[HSE06] orthorhombic Ga4Sr (space group #69): calculated band gap = 0.0 eV
[HSE06] orthorhombic Cu2O3Sr (space group #65): N(E) within ~0.4 eV of EF = 0.222 states/eV per atom
[GFN1-xTB (tight binding)] hexagonal boron nitride, +2.4% uniaxial strain along [1-100]: total energy per atom referenced to zero strain = 12.39 meV/atom, σ_uniaxial (tensile > 0) = 17.62 GPa
[PBEsol] La2Fe2MnRhSi4 (space group C222): net spin moment = 0.1 μB per atom
[HSE06] monoclinic Al3AsPSb (space group #8): calculated min. direct gap = 1.486 eV
[MACE-MPA-0 (machine-learned potential)] orthorhombic ordered ZrCu2Si1.5Ge0.5 (space group #38): Hill-averaged shear modulus GH = 67.23 GPa, VRH Young's modulus = 174.3 GPa, highest zone-center phonon frequency of the computed cell = 490.2 1/cm, ΔE_mix vs. I4/mmm ZrCu2Si2 and I4/mmm ZrCu2Ge2 = -1.378 meV/atom, Poisson's ratio νH in the Hill approximation = 0.296, longitudinal wave velocity of the polycrystalline aggregate = 5.884 km/s
[SevenNet-l3i5 (machine-learned potential)] tetragonal BCIn2Ni4Rh2 (space group #139) (remark: without LO-TO splitting): highest optical phonon frequency at Γ = 683 1/cm
[PET-OMat-S (machine-learned potential)] Rh2PdZn3 (space group P4/mmm), -0.5% biaxial strain in the (100) plane: mean atomic volume = 14 Å3/atom
[r2SCAN] Zr6Ga2P (space group P-62m): N(E) within ~0.2 eV of EF = 0.790 states/eV per atom
[EAM (force field)] gamma′-Co3Ta, +2.4% biaxial strain in the (111) plane, other dimensions held: lowest optical-branch frequency at the BZ center (negative for an imaginary mode) = 142.6 1/cm
[PET-OMAD-S (machine-learned potential)] tetragonal Hf2Sb3Sn (space group #115): Hill-averaged shear modulus GH = 51.34 GPa, VRH Young's modulus = 129.8 GPa, c11 = 135.0 GPa, c12 = 83.14 GPa, c13 = 51.32 GPa, c33 = 185.0 GPa
[SOGGA] monoclinic ordered Sn0.875Ge0.125 (space group #8), at 6 GPa: mean atomic volume = 30 Å3/atom
[TPSS] orthorhombic Si6TaV2 (space group #21): N(E) within ~0.2 eV of EF = 0.478 states/eV per atom
[r2SCAN] monoclinic FeNi10Pt (space group #12): N(E) within ~0.4 eV of EF = 0.950 states/eV per atom, spin polarisation of the electronic states near the Fermi level = -69.70 %, highest zone-center phonon frequency of the computed cell = 287.4 1/cm, largest single-site spin moment (m_max) = 3.247 μB, ΔE_mix vs. Cmmm FeNi5 and Cmmm PtNi5 = 8.152 meV/atom
[PBEsol] rhombohedral GaSe2Y (space group #166): mean atomic volume = 25 Å3/atom
[DD-PBE0] orthorhombic hafnium silicate (space group #30), on the lattice of SiGeO4: calculated band gap = 7.4 eV [experiment: unstrained HfSiO4 (amorphous): band gap = 6.0 eV]
[LDA] Al2BiSbO8 (space group Immm): E_f = -2.3 eV/atom
[r2SCAN] rhombohedral Cd3Se7Zn4 (space group #160), -1% biaxial strain in the (0001) plane: total energy per atom referenced to zero strain = 1.639 meV/atom, mean in-plane stress (negative in compression) = -1.054 GPa
[OFR2] B19 PdTi, +1.12% shear strain between [001] and [100]: N(E) within ~0.2 eV of EF = 1.100 states/eV per atom, average Fermi velocity = 3.109 10⁵ m/s, total energy per atom referenced to zero strain = 0.191 meV/atom, shear component of the stress tensor = 0.399 GPa
[GW (G0W0 from HSE06)] rutile GeO2 (space group P42/mnm): calculated min. direct gap = 4.756 eV [experiment: band gap = 4.68 eV (rutile)]
[PBEsol] orthorhombic Hf2N4WZr (space group #25): E_f = -1.4 eV/atom
[r2SCAN] tetragonal Al2CaGaSi (space group #107): lowest optical-branch frequency at the BZ center (negative for an imaginary mode) = 106.0 1/cm
[r²SCAN+SOC] NbRhPtPd (space group I-4m2): E_f = -0.6 eV/atom
[r2SCAN] Ta3W2Nb (space group Cmm2): mass per unit volume = 16.12 g/cm³, average nearest-neighbour interatomic distance = 2.763 Å, unit cell dimension a = 3.236 Å, lattice parameter b = 4.633 Å, c lattice constant = 13.79 Å, mean Nb-site bond distance (CN = 8) = 2.854 Å
[PBEsol] tetragonal BaInPdZn2 (space group #107): c33 = 76.84 GPa, c44 = 10.41 GPa, Drude ħω_p (rms average over x, y and z) = 4.458 eV, ab-plane unscreened plasma frequency = 4.478 eV, c-axis unscreened plasma energy = 4.418 eV, orientation-averaged ρλ product = 14.53 10⁻¹⁶ Ω m²
[rVV10] rhombohedral carbon dioxide (space group #167): lowest optical-branch frequency at the BZ center (negative for an imaginary mode) = 27.55 1/cm
[DD-RSH-CAM] monoclinic ordered WSe0.25Te1.75 (space group #8), +1.6% uniaxial strain along [001], other dimensions held: calculated band gap = 1.1 eV
[PET-MAD-S 1.6 (machine-learned potential)] NiAs-type titanium monoselenide, +2% biaxial strain in the (11-20) plane: mean atomic volume = 18 Å3/atom [experiment: unstrained TiSe (P63/mmc): volume = 17.06 Å³/atom (diffraction)]
[GFN1-xTB (tight binding)] moissanite-6H (silicon carbide), +0.8% biaxial strain in the (0001) plane: total energy per atom referenced to zero strain = 2.188 meV/atom, mean in-plane stress (negative in compression) = 3.833 GPa
[r2SCAN] ZnTl2Se4 (space group I-4): directionally averaged hole effective mass (harmonic mean) = 0.195 mₑ
[r2SCAN] rhombohedral BiRbSeTe (space group #160), on the lattice of RbBiSTe: average nearest-neighbour interatomic distance = 3.104 Å, mean Se-site bond distance (CN = 3) = 2.979 Å
[HSE06] tetragonal BiHf2 (space group #139): calculated band gap = 0.0 eV